Computed values

When NaBiS2 (sodium bismuth disulfide) (space group I4_1/amd) is calculated with DFT-LDA, the cell volume per atom is 22.2 Å³/atom. We ran r2SCAN meta-GGA on BaSrTiSnO6 (space group F-43m) and found that its cell volume per atom is 13.0 Å³/atom. When Sc3BSn (space group Pm-3m) is calculated with PET-OMat-S (machine-learned potential), the cell volume per atom is 20.2 Å³/atom. Measurements on it find a volume of 19.10 Å³/atom (diffraction). When demicheleite-(I) (BiSI) (space group Pnma) is calculated with PET-MAD-S 1.6 (machine-learned potential), the cell volume per atom is 32.5 Å³/atom. In the lab, it shows a volume of 29.62 Å³/atom (diffraction). We ran DFT (PBEsol) on ZnSe (zinc monoselenide) and found that its cell volume per atom is 22.4 Å³/atom. As measured, it has a volume of 22.76 Å³/atom (diffraction). When CoAg (space group P-6m2) is calculated with MACE-MPA-0 (machine-learned potential), the cell volume per atom is 14.7 Å³/atom. When Hf3Si3N8 (space group Imm2) is calculated with PET-OMat-S (machine-learned potential), the cell volume per atom is 11.3 Å³/atom. When HfZrGe2O8 (space group I-4m2) is calculated with DFT (PBE), the cell volume per atom is 12.1 Å³/atom. When FeCo2Pd (space group P4mm) is calculated with EAM (force field), the cell volume per atom is 12.3 Å³/atom. When D0a TaNi3 is calculated with SevenNet-l3i5 (machine-learned potential), the cell volume per atom is 12.3 Å³/atom. As measured, it has a volume of 12.22 Å³/atom (diffraction). When WS2 (tungsten(IV) sulfide) (space group P6_3/mmc) is calculated with SevenNet-l3i5+D3(BJ) (machine-learned potential), the cell volume per atom is 17.5 Å³/atom. Experiment gives it a volume of 17.68 Å³/atom (diffraction). When Sn2PbSi (space group P2_1/m) is calculated with r2SCAN meta-GGA, the cell volume per atom is 32.5 Å³/atom. When CdCl2 (space group R-3m) is calculated with PET-OMat-S+D3(BJ) (machine-learned potential), the cell volume per atom is 25.2 Å³/atom. When it is measured, the volume is 24.94 Å³/atom (diffraction). When InAs (indium monoarsenide) (space group I-4m2) is calculated with DFT (PBE), the cell volume per atom is 23.5 Å³/atom. Experimentally, InAs (F-43m) has a volume of 27.79 Å³/atom (diffraction). When hexagonal gallium monophosphide is calculated with SevenNet-l3i5+D3(BJ) (machine-learned potential), the cell volume per atom is 20.2 Å³/atom. Experimentally, GaP (F-43m) has a volume of 20.24 Å³/atom (diffraction). We ran PBE+D3(BJ) on ScInNb2S4Se4 (space group Cm) and found that its cell volume per atom is 22.0 Å³/atom. When ThCr2Si2-type BaPd2As2 (space group I4/mmm) is calculated with PET-OMat-S (machine-learned potential), the cell volume per atom is 21.6 Å³/atom. We ran PET-OMat-S (machine-learned potential) on K2Sn2CTe (space group P3m1) and found that its cell volume per atom is 29.2 Å³/atom. We ran PBE+D3 on Mg2AsCl (space group R-3m) and found that its cell volume per atom is 21.7 Å³/atom. When Cd10SeSTe8 (space group Pm) is calculated with Stillinger-Weber (force field), the cell volume per atom is 32.3 Å³/atom. When ordered CdTe0.5Se0.5 (space group Pmc2_1) is calculated with bond-order (force field), the cell volume per atom is 30.6 Å³/atom. When In3GaSc2N6 (space group Cm) is calculated with AM05, the cell volume per atom is 14.5 Å³/atom. When MnP-type VAs (space group Pnma) is calculated with MACE-MPA-0 (machine-learned potential), the cell volume per atom is 15.2 Å³/atom. We ran r2SCAN meta-GGA on stishovite (SiO2) (space group P42/mnm) and found that its cell volume per atom is 7.8 Å³/atom. Experiment gives it a volume of 7.76 Å³/atom (diffraction). We ran PET-OMat-S (machine-learned potential) on Al5PSb3As (space group Cm) and found that its cell volume per atom is 26.7 Å³/atom. When In3GaPSbAs2 (space group Pm) is calculated with r2SCAN meta-GGA, the cell volume per atom is 27.8 Å³/atom. We ran SevenNet-0 (machine-learned potential) on Hf6In5 (space group P63/mmc) and found that its cell volume per atom is 22.8 Å³/atom. We ran MACE-MPA-0 (machine-learned potential) on Hf3Zr2SnO2 (space group C2) and found that its cell volume per atom is 17.9 Å³/atom. When rhombohedral scandium(III) fluoride (space group R-3c) is calculated with DFT (PBE) (remark: doubtful: the cell may not be fully relaxed), the cell volume per atom is 16.6 Å³/atom. Measurements on ScF3 (Pm-3m) find a volume of 16.15 Å³/atom (300 K, diffraction). We ran r2SCAN meta-GGA on zinc-blende magnesium monoxide and found that its cell volume per atom is 11.9 Å³/atom. When MgO (Fm-3m) is measured, the volume is 9.35 Å³/atom (300 K, diffraction). We ran r2SCAN meta-GGA on FeB-type TiSi (space group Pnma) and found that its cell volume per atom is 14.7 Å³/atom. When HfZr5N6 (space group C2/m) is calculated with DFT (PBEsol), the cell volume per atom is 11.7 Å³/atom.